Computed values

Within r2SCAN+D3(BJ), BrI (space group Cmcm) (-2% biaxial strain in the (001) plane) is found to have an atomic volume of 36.5 Å³ per atom.
Cs$_2$PtF$_6$ (space group P$\bar{3}$m1) was studied in optB88-vdW, where its atomic volume equals 18.4 Å³ per atom.
Within GGA-PBEsol, PbSnO$_3$ (space group I4/mcm) is found to have an atomic volume of 13.5 Å³ per atom. Experimentally, PbSnO3 (Fd-3m) has a volume of 15.39 Å³/atom (diffraction).
Within mBEEF, RbNa$_2$Au$_3$BiP (space group R3m) is found to have an atomic volume of 26.0 Å³ per atom.
Ba$_2$CaSn$_2$O$_7$ (space group I4/mmm) (at 10 GPa) was studied in rigid-ion Morse (force field), where its atomic volume equals 13.9 Å³ per atom.
Within GGA-PBEsol, BeHg$_3$STe$_3$ (space group Pmm2) is found to have an atomic volume of 28.4 Å³ per atom.
Hg$_4$Zn$_2$S$_3$Te$_3$ (space group P3m1) (at 3 GPa) was studied in GGA-PBEsol, where its atomic volume equals 26.3 Å³ per atom.
Within PET-OMat-S (machine-learned potential), V$_6$RuCo (space group Pm$\bar{3}$) (+1% uniaxial strain along [001]) is found to have an atomic volume of 13.2 Å³ per atom.
Within MACE-MPA-0 (machine-learned potential), CoAuAg$_4$Sn$_6$ (space group P$\bar{3}$m1) is found to have an atomic volume of 22.6 Å³ per atom.
Within r²SCAN, Ba$_2$LaSbO$_6$ (space group P4/mmm) is found to have an atomic volume of 16.8 Å³ per atom.
Within PET-OMat-S (machine-learned potential), TiMo$_2$Ni (space group R$\bar{3}$m) is found to have an atomic volume of 15.0 Å³ per atom.
Within GGA-PBEsol, PbGa$_2$Te$_4$ (space group Cccm) is found to have an atomic volume of 30.9 Å³ per atom.